{"compound": "(11-20) CuPt-ordered InP0.5As0.5 surface", "system": "6.3 Å thick film", "method": "PBEsol", "EA [eV]": 4.64}
{"compound": "tetragonal NiCu3Ti12", "space_group": "I4/mmm, #139", "method": "r2SCAN", "formation energy per atom [eV atom⁻¹]": -0.09}
{"compound": "(100) tetragonal AlGaBa surface", "space_group": "P4/nmm, #129", "system": "8.9 Å thick film", "method": "PBEsol", "E_vac − E_F [eV]": 2.83}
{"compound": "rhombohedral Bi2Se3 (bismuth selenide)", "space_group": "R-3c, #167", "method": "PBEsol", "volume [Å³ per atom]": 30.8, "expt.": "Bi2Se3 (R-3m): volume = 28.38 Å³/atom (diffraction)"}
{"compound": "LiNbO3-type MgTiO3", "space_group": "R3c", "method": "LDA+U", "volume [Å³ per atom]": 10.1, "expt.": "MgTiO3 (R-3): volume = 10.25 Å³/atom (diffraction)"}
{"compound": "AuSb3Se3", "space_group": "P21/m", "method": "HSE06", "density of states N(E) averaged over approximately E_F ± 0.4 eV [states/eV per atom]": 0.276}
{"compound": "TiMnO4", "space_group": "Cccm", "system": "neutral Mn vacancy, 36-atom cell, from the pure elements", "method": "r2SCAN", "formation energy [eV]": 9.39}
{"compound": "(11-20) rhombohedral ordered Mg0.25Cd0.75S0.25Te0.75 surface", "space_group": "R3m, #160", "system": "4.5 Å thick film", "method": "HSE06", "surface energy per unit area [J/m^2]": 0.21}
{"compound": "Sr2ScNbO6", "space_group": "P21/c", "system": "(010) surface, 11.4 Å film", "method": "optPBE-vdW", "valence band maximum below the vacuum level [eV]": 5.99}
{"compound": "orthorhombic Ga2BAs2Sb", "space_group": "Imm2, #44", "method": "HSE06", "volume [Å³ per atom]": 21.1}
{"compound": "ThSb", "system": "(110) film, about 11 Å thick, with Gd for the outermost Th", "method": "PBEsol+SOC", "E_vac − E_F [eV]": 3.94}
{"compound": "(100) tetragonal Rh8W surface", "space_group": "I4/mmm, #139", "system": "8.1 Å thick film", "method": "PBEsol", "E_vac − E_F [eV]": 4.53}
{"compound": "Sn3Si6C", "space_group": "Imm2", "method": "HSE06", "remark": "doubtful: it includes the strain energy of another functional's geometry", "formation energy per atom [eV atom⁻¹]": 0.40}
{"compound": "(010) monoclinic AlZn2Ba2 surface", "space_group": "C2/m, #12", "system": "7.4 Å thick film", "method": "MACE-MPA-0 (machine-learned potential)", "surface energy per unit area [J/m^2]": 0.39}
{"compound": "(110) tetragonal Al2CuPt3 surface", "space_group": "P4/mmm, #123", "system": "8.0 Å thick film", "method": "r2SCAN", "density of states N(E) averaged over approximately E_F ± 0.2 eV [states/eV per atom]": 0.374}
{"compound": "tetragonal TiAl3 (titanium trialuminide)", "space_group": "I4/mmm, #139", "system": "vanadium at the Ti position (site 1 of 2), 25% V substitution", "method": "r2SCAN", "a-axis lattice constant [Å]": 3.836, "unit cell dimension c [Å]": 33.31, "⟨d⟩ from the doped site to its 12 NNs [Å]": 2.760, "atomic volume change ΔΩ/Ω_0 [%]": -1.774}